Computed values

C3H7N2O4PS (P21/c, #14) by r²SCAN+rVV10 → atomic volume 11 Å^3/atom; vs lab value: volume = 11.09 Å³/atom (120 K, diffraction)
Bi2Se3 (C2/m, #12) by r²SCAN+rVV10 → atomic volume 29 Å^3/atom; vs lab value: Bi2Se3 (R-3m): volume = 28.38 Å³/atom (diffraction)
Cu3Au4Ga (Cmmm) by r2SCAN → atomic volume 16 Å^3/atom
PdLaCa2Ba (P4/mmm, #123) by r2SCAN → atomic volume 40 Å^3/atom
Co3Te8 (R-3) by r2SCAN → atomic volume 24 Å^3/atom
Ba2Pt4AuGa3 (P-4m2) by r2SCAN → atomic volume 21 Å^3/atom
Ga3Zn4La2Si (P-4m2, #115) by r2SCAN → atomic volume 19 Å^3/atom
FeTi2B2 (P4/mbm, #127) by r2SCAN → atomic volume 10 Å^3/atom